Computed values

- Cs1 K2 P1 (space group #164): DFT-r2SCAN formation energy -0.34 eV per atom
- Li1 N3 Zr2 (space group #12): DFT-r2SCAN volume 11.8 Å³ per atom
- GdO(OH) (space group Pnma): PET-OMat, harmonic (on a structure that the potential relaxed and DFT didn't) lowest optical phonon at Γ (negative if imaginary) by a learned potential 64 cm⁻¹, highest phonon at Γ without the LO shift by a learned potential 3421 cm⁻¹, lowest phonon among the waves that double the cell (negative if imaginary) by a learned potential 32 cm⁻¹, most imaginary phonon (negative, or 0 if there is none) by a learned potential 0 cm⁻¹, top of the phonon spectrum by a learned potential 3441 cm⁻¹, mean phonon frequency by a learned potential 614 cm⁻¹
- Fe7As (space group I4/mmm): DFT-r2SCAN largest atomic moment 2.79 μB, magnetisation 2.25 T, size of the spin polarisation at Fermi level 30 %, lead of parallel spins over the best other order 65 meV per magnetic atom
- brownmillerite Sr2MnAlO5: DFT-r2SCAN formation energy -2.94 eV per atom
- terbium monosulfide (space group #225): DFT-PBE density 7.41 g/cm³, states at Fermi level 0.45 per eV per atom [lab value: density 7.56 g/cm³ (NaCl type)]
- Sr2SiS4 (space group P21): DFT-HSE06 computed band gap 3.93 eV [lab value: Sr2SiS4 (P21/m): optical gap 4.35 eV (roughly, the onset of absorption, at an unstated temperature, by diffuse reflectance, on a powder)]
- KHfO2F (space group P4/mmm): r2SCAN+rVV10 density 6.33 g/cm³, cohesive energy 6.22 eV/atom
- UV2O6 (space group P-31m): r2SCAN+U volume 11.4 Å³ per atom
- chlorine nitrate (space group #7): rev-vdW-DF2 net magnetic moment 0.00 μB per atom
- Ba1 Bi1 F1 Mn1 (space group #129): r2SCAN+rVV10 density 6.96 g/cm³, energy above competing phases -53 meV/atom, cohesive energy 4.26 eV/atom
- Au6 S3 Se1 (space group #1), compare: mixture: RPBE against the same mixture energy in RPBE above the mixture of its competing phases 28 meV per atom